Calculated properties

compound; space group; lab value; theory; remark; result
Pb₂TeO₅; C2/c, no. 15; -; r2SCAN+rVV10; -; "computed least direct gap 2.91 eV; computed band gap with spin-orbit coupling 2.53 eV"
Tm₂Hf₂O₇; Ama2, no. 40; -; HSE06 hybrid DFT; 4f levels left out; computed least direct gap 5.40 eV
CdSiP₂; P4₁2₁2, no. 92; CdSiP2 (chalcopyrite, I-42d): smallest direct gap 2.65 eV (293 K, thermoreflectance), band gap 2.2 eV (298 K); HSE06 hybrid DFT; -; "computed least direct gap 1.91 eV; computed band gap with spin-orbit coupling 1.91 eV"
MgBeSi₂N₄; I4̄, no. 82; -; HSE06 hybrid DFT; -; computed least direct gap 4.83 eV
CuHgSiPS₂; P2₁, no. 4; -; HSE06 hybrid DFT; -; "computed least direct gap 1.88 eV; computed band gap with spin-orbit coupling 1.87 eV; density 5.32 g/cm³; energy above competing phases 50 meV/atom"
LiPaO₃; C222₁, no. 20; -; HSE06 hybrid DFT; -; computed least direct gap 3.75 eV
CuGeO3; P21/c; "CuGeO3 (dehydrated dioptase type, R-3): band gap 3.47 eV (powder, 300 K, UV-VIS reflectance); CuGeO3 (orthorhombic chain germanate, Pmma): band gap 3.5 eV (optical absorption)"; r2SCAN+U; -; "computed least direct gap 2.00 eV; computed band gap with spin-orbit coupling 1.92 eV"
PoTeO₄; P2₁/c, no. 14; -; HSE06 hybrid DFT; -; computed least direct gap 3.07 eV
Tl₂GeO₃; Cmce, no. 64; -; HSE06 hybrid DFT; -; computed least direct gap 3.13 eV
Al₃SbP₂; Cc, no. 9; -; HSE06 hybrid DFT; -; "computed least direct gap 1.79 eV; computed band gap with spin-orbit coupling 1.71 eV"
Al₃SbTe₆; P3̄1c, no. 163; -; HSE06 hybrid DFT; -; "computed least direct gap 2.28 eV; computed band gap with spin-orbit coupling 2.02 eV"
Cs2Ge2Se5; P-43m; -; HSE06 hybrid DFT; -; computed least direct gap 2.87 eV
Y₃ScS₆; P2₁/m, no. 11; -; HSE06 hybrid DFT; -; "computed least direct gap 1.36 eV; computed band gap with spin-orbit coupling 1.35 eV"
La2AlO3N; I4mm; -; HSE06 hybrid DFT; -; "computed least direct gap 2.20 eV; computed band gap with spin-orbit coupling 2.13 eV"
ZnWN₂; R3m, no. 160; -; HSE06 hybrid DFT; -; "computed least direct gap 2.53 eV; computed band gap with spin-orbit coupling 0.59 eV"
ordered In₀.₂₅Ga₀.₇₅Sb; P4̄3m, no. 215; In0.25Ga0.75Sb (alloy, F-43m): band gap 0.5 eV (polycrystal, 300 K, electrical and optical); HSE06 hybrid DFT; -; computed least direct gap 0.53 eV